DFT results

Within DFT (PBEsol), orthorhombic Ni<sub>2</sub>PtCo<sub>3</sub>Fe<sub>2</sub> (Pmm2) is found to have a magnetization M of 1.47 μB/atom.
MnCu14Ge (P4/mmm) was studied in optB88-vdW, where its magnetization M equals 0.25 μB/atom.
Within r2SCAN+rVV10, rhombohedral MoSe<sub>2</sub> (R-3m) (keeping the SnSe<sub>2</sub> lattice) (remark: doubtful: the cell isn't fully relaxed) is found to have a magnetization M of 0.67 μB/atom.
In the lab, unstrained CoMn2Ge (F-43m) shows a saturation moment per atom of 0.7475 μB (polycrystal, 5 K, SQUID). Within DFT (LDA), tetragonal CoMn<sub>2</sub>Ge (P4/mmm) (+3% equibiaxial strain in (001), other strain components zero) is found to have a magnetization M of 1.56 μB/atom.
V2SnO6 (P-31m) (spins alternating (11-20) planes) was studied in LAK, where its magnetization M equals 0.00 μB/atom.
Within DFT (r2SCAN), tetragonal PtCo<sub>2</sub>Fe<sub>9</sub> (P4/mmm) is found to have a magnetization M of 2.43 μB/atom.
Within DFT (PBEsol), cubic Ir<sub>3</sub>Cr (Pm-3m) (+2.25% shear deformation between [110] and [001]) is found to have a magnetization M of 0.28 μB/atom.
Within HLE17, tetragonal Mo<sub>4</sub>FeCr<sub>7</sub>V<sub>2</sub>Ta<sub>2</sub> (I-42m) (remark: doubtful) is found to have a magnetization M of 1.62 μB/atom.
orthorhombic NiRuCo<sub>6</sub> (Pmm2) was studied in MGGAC, where its magnetization M equals 1.50 μB/atom.
Within hybrid DFT (HSE06), monoclinic Ru<sub>2</sub>CuNi<sub>2</sub>Co<sub>2</sub> (Pm) is found to have a magnetization M of 1.22 μB/atom.
Co4Ag (R-3m) was studied in DFT (r2SCAN), where its magnetization M equals 1.48 μB/atom.
MnH2 (manganese dihydride) (I4/mmm) was studied in hybrid DFT (HSE06) (remark: not the ground state), where its magnetization M equals 0.00 μB/atom.
rhombohedral Ni<sub>5</sub>Ba<sub>6</sub>O<sub>15</sub> (R32) (pressure: 6 GPa) was studied in hybrid DFT (HSE06), where its magnetization M equals 0.08 μB/atom.
Within DFT (LDA), orthorhombic Ni<sub>2</sub>CoMn (Pmmm) (biaxially strained by +0.75% in the (001) plane) is found to have a magnetization M of 0.00 μB/atom.
trigonal VNbS<sub>2</sub>Se<sub>2</sub> (P-3m1) was studied in rVV10+SOC, where its magnetization M equals 0.14 μB/atom.
tetragonal InNi<sub>2</sub>U<sub>2</sub> (P4/mbm) was studied in DFT (LDA), where its magnetization M equals 0.40 μB/atom.